First-principles data

Calculations on delafossite LuAgO₂ in #166 with r2SCAN yield a shear modulus of 34 GPa and a Young's modulus of 92 GPa.

Calculations on Cs4TaIn5P8 in I222 with r2SCAN+rVV10 yield a shear modulus of 16 GPa and a Young's modulus of 41 GPa.

Calculations on ZnTa₂N₄ (zinc tantalum nitride) in #227 with r2SCAN yield a shear modulus of 128 GPa and a Young's modulus of 322 GPa.

Calculations on KCuZrTeSe2 in Pnma with r2SCAN yield a shear modulus of 19 GPa and a Young's modulus of 48 GPa.

Calculations on Li₂Ga₂TiGeO₈ in #19 with r2SCAN yield a shear modulus of 78 GPa and a Young's modulus of 199 GPa.

Calculations on Gd₇Cu₁₆AuO₃₂ (gadolinium copper gold oxide) in #1 with r2SCAN+U yield a shear modulus of 62 GPa and a Young's modulus of 165 GPa.

Calculations on NbSe₂Br₂ in #12 with r2SCAN+D4 yield a shear modulus of 14 GPa and a Young's modulus of 35 GPa.

Calculations on Ba₃Ga₂N₄ (barium gallium nitride) in #52 with r2SCAN yield a shear modulus of 32 GPa and a Young's modulus of 84 GPa.

Calculations on Cs₆NbSb₃ (cesium niobium antimonide) in #11 with r2SCAN+rVV10 yield a shear modulus of 8 GPa and a Young's modulus of 21 GPa.

With r2SCAN, we obtain for CaCN2 in R-3m a shear modulus of 19 GPa and a Young's modulus of 53 GPa.

Calculations on intermetallic LiCu₃ in #194 with r2SCAN yield a shear modulus of 45 GPa and a Young's modulus of 118 GPa.

With PBEsol, we obtain for Pd₅RhTe₄ (palladium rhodium telluride) in #5 a shear modulus of 34 GPa and a Young's modulus of 93 GPa.

With r2SCAN, we obtain for Ti₂Pt₂AlSb (titanium platinum aluminum antimonide) in #115 a shear modulus of 67 GPa and a Young's modulus of 174 GPa.

With r2SCAN, we obtain for X1-Tm₂SiO₅ a shear modulus of 51 GPa and a Young's modulus of 134 GPa.

With r2SCAN, we obtain for Ca₆Dy₄As₆S₃ in #12 a shear modulus of 37 GPa and a Young's modulus of 90 GPa.

Calculations on KSc₈Ta₈C₁₂Br₈ in #164 with r2SCAN yield a shear modulus of 39 GPa and a Young's modulus of 98 GPa.

Calculations on Bi₈Al₂CrSi₉O₃₆ in #6 with r2SCAN yield a shear modulus of 41 GPa and a Young's modulus of 99 GPa.

With r2SCAN, we obtain for Hf3Sn2B3 in P-6m2 a shear modulus of 110 GPa and a Young's modulus of 264 GPa.

Calculations on TaNiP (tantalum nickel phosphide) in #62 with r2SCAN yield a shear modulus of 105 GPa and a Young's modulus of 276 GPa.

With r2SCAN, we obtain for Rh₂Mo₃O₁₂ (rhodium molybdenum oxide) in #60 a shear modulus of 31 GPa and a Young's modulus of 74 GPa.

With r2SCAN, we obtain for TiSi₂ (titanium silicide) in #141 a shear modulus of 114 GPa and a Young's modulus of 267 GPa. As measured, TiSi2 (Fddd) has a shear modulus of 116.9 GPa (single crystal, Hill average of Nakamura's measured elastic constants). As measured, TiSi2 (ε) has a Young's modulus of 259 GPa (293 K).

With r2SCAN+rVV10, we obtain for CrNb₄V₂SiO₂₀ in #81 a shear modulus of 52 GPa and a Young's modulus of 118 GPa.

With PBEsol, we obtain for Ac₂GaAlO₆ (actinium gallium aluminum oxide) in #225 a shear modulus of 119 GPa and a Young's modulus of 297 GPa.

With r2SCAN+U, we obtain for Ba₈V₇O₂₂ (barium vanadium oxide) in #12 a shear modulus of 45 GPa and a Young's modulus of 116 GPa.

With r2SCAN+rVV10, we obtain for BiIn₂O₃F₃ in #57 a shear modulus of 34 GPa and a Young's modulus of 91 GPa.

Calculations on intermetallic Ni₃Ga₂Al in #164 with r2SCAN yield a shear modulus of 61 GPa and a Young's modulus of 165 GPa.

With r2SCAN, we obtain for Ru4GaAl4Ge in Amm2 a shear modulus of 108 GPa and a Young's modulus of 275 GPa.

With r2SCAN, we obtain for GaAl₂GeSiAs₃ in #160 a shear modulus of 49 GPa and a Young's modulus of 121 GPa.

Calculations on Rb₃Pd₉Ge₄Si₂ in #74 with r2SCAN yield a shear modulus of 36 GPa and a Young's modulus of 96 GPa.

Calculations on Li₂SrGeO₄ in #121 with r2SCAN yield a shear modulus of 51 GPa and a Young's modulus of 129 GPa.

Calculations on La₄Y₂O₉ (lanthanum yttrium oxide) in #14 with r2SCAN yield a shear modulus of 52 GPa and a Young's modulus of 138 GPa.

With r2SCAN+rVV10, we obtain for Sr3CuSbTe2 in P63/mmc a shear modulus of 29 GPa and a Young's modulus of 72 GPa.